Calculated properties

Crystal  Space group  Case  Theory  Calculated band gap [eV]  observed
orthorhombic CaCl2  Pnnm, orthorhombic  -  HSE06 hybrid DFT  6.9  band gap 10.5 eV (single crystal, XPS and quantum yield)
LiAgCl2  R-3m, rhombohedral  -  DFT (PBE)  2.6  -
TiNbO4  P-4m2, tetragonal  at 3 GPa  HSE06 hybrid DFT  0.0  -
ordered In0.25Al0.75P0.5As0.5  R3m, rhombohedral  -  DFT (PBEsol)  1.3  -
In2Si2O7  C2/m  +2.4% uniaxial strain along [100]  HSE06@PBE  4.6  -
MgHg2SeTe2  P3m1, trigonal  +2.25% shear strain between [0001] and [11-20]  rSCAN  0.0  -
ZnCd2F2Br4  I4/mmm, tetragonal  -  DFT-LDA  1.6  -
MgAl2  Fd-3m, cubic  -0.75% biaxial strain in the (001) plane  DFT-LDA  0.0  -
KBiHf2O6  Amm2, orthorhombic  +4.5% biaxial strain in the (001) plane, other dimensions held  HSE06@PBE  4.7  -
baddeleyite (ZrO2)  -  -  HSE06@PBE  5.6  band gap 5.3 eV
w-BN  P63mc  -  HSE06 hybrid DFT  6.5  BN (hexagonal, P63/mmc): band gap 5.8 eV (direct)
ScPb2SbO6  P4/mmm  -3% uniaxial strain along [110]  HSE06 hybrid DFT  3.2  -
BaMgTe2O7  Ama2, orthorhombic  -  HSE06@PBE  3.8  -
NaBiHf2O6  Fm-3m, cubic  -  HSE03  1.9  -
ordered In0.25Ga0.75Se  P3m1, trigonal  -  optB88-vdW  0.5  -
Sr2HfSnO6  I4/m, tetragonal  -  HSE06@PBE  5.6  -
Pb2SeTe  R-3m  -  r2SCAN+rVV10  0.8  PbSe0.5Te0.5 (alloy, Fm-3m): band gap 0.3 eV (300 K, optical gap)
ordered InP0.2As0.8  I-4, tetragonal  +2% biaxial strain in the (001) plane  AM05  0.0  -
PbZr3O4F6  Fm-3m  at 16 GPa  HSE06@PBE  3.9  -
SbAsV2O8  P1, triclinic  on the lattice of SbAsTa2O8  HSEsol  1.8  -
ordered AlP0.25As0.5Sb0.25  Amm2, orthorhombic  -  PBE0  2.0  -
WSSe  P-3m1  +3% shear strain between [1-100] and [11-20]  GW (G0W0@PBE)  1.1  WSSe (P3m1): optical gap 1.89 eV (film, 1 layer, 4 K, reflectance contrast and photoluminescence)
NbWIr6  P-6m2  +1% uniaxial strain along [0001]  DFT (PBEsol)  0.0  -
ordered Si0.5Ge0.5  Pmc2_1, orthorhombic  -  HSE06@PBE  1.1  Si0.5Ge0.5 (alloy, amorphous): optical gap 1.43 eV (film, hydrogenated a-Si,Ge:H, about 50 at.% Ge, magnetron sputtered, Tauc plot)